Calculated properties

| compound | space group | system | experiment | method | calculated minimum vertical band gap [eV] |
|---|---|---|---|---|---|
| Ta2O5 | Cmmm | +1% biaxial strain in the (100) plane | unstrained Ta2O5 (Amm2): band gap = 4.0 eV (powder, diffuse reflectance) | GLLB-SC | 4.890 |
| GeSi3O8 | Immm | +0.75% biaxial strain in the (001) plane | - | HSE06@PBE | 5.702 |
| double perovskite Cs2AgAsCl6 | Fm-3m | - | - | DFT (PBEsol) | 2.250 |
| Ge3Si3N8 | P-6 | -1.5% biaxial strain in the (0001) plane | - | HSE06@PBE | 4.992 |
| CsLiSO | P3m1 | - | - | PBE+SOC | 0.923 |
| Ca3Li3SbPAs | P-6 | - | - | DFT (LDA) | 0.955 |
| NaCuH2S2 | Pccm | - | - | RPBE+U | 2.388 |
| Li2NbBiO6 | R3 | - | - | DFT (PBE) | 1.553 |
| PbFCl-type SrFCl | - | - | - | DFT (PBEsol) | 6.152 |
| GaAlAs2 | P-4m2 | - | - | PW91 | 1.125 |
| MgZnO2 | Cmmm | - | MgZnO2 (alloy, P63mc): band gap = 4.5 eV (film) | DFT (PBEsol) | 1.960 |
| MgCd2Zn2S5 | R3m | at 2 GPa | - | HSE06+D3(BJ)-ATM | 2.692 |
| Sc2InN3 | P-3m1 | at 4.5 GPa | - | revPBE | 2.177 |
| LaGaO3 | Pm-3m | at 4 GPa | LaGaO3 (Pnma) at ambient pressure: band gap = 4.4 eV | GW (G₀W₀@PBE) | 4.804 |
| ThO2 | Fm-3m | +1% biaxial strain in the (001) plane | unstrained ThO2 (fluorite (cubic), Fm-3m): band gap = 5.4 eV (single crystal, spectroscopic ellipsometry) | PBEsol+D3(BJ)-ATM | 4.447 |
| SnZnS2 | P-6m2 | at 1.5 GPa | - | HSE06@PBE | 1.060 |
| ZrSi2O6 | C222 | - | - | DFT (LDA) | 5.149 |
| ZrSnS4 | - | nanosheet | - | DFT (PBE) | 0.937 |
| SnSiO4 | Cmmm | -2% biaxial strain in the (001) plane | - | DFT (LDA) | 2.836 |
| W3MoSe6Te2 | P3m1 | +1.5% biaxial strain in the (0001) plane, other dimensions held | - | PBE+D3(BJ) | 0.996 |
| SiGe | Pm | +0.8% uniaxial strain along [010] | - | HSE06@PBE | 0.787 |
| ε-InSe | P-6m2 | - | band gap = 1.31 eV (4 K, near-band-edge photoluminescence peak) | hybrid DFT (HSE06) | 1.032 |
| tetragonal perovskite PbTiO3 | - | - | - | GW (G₀W₀@LDA) | 4.045 |
| InGa3O6 | R3 | -1.6% biaxial strain in the (0001) plane | In0.5Ga1.5O3 (alloy, monoclinic beta-Ga2O3 type (dominant), C2/m): band gap = 4.55 eV (film) | PBE0@PBE | 4.776 |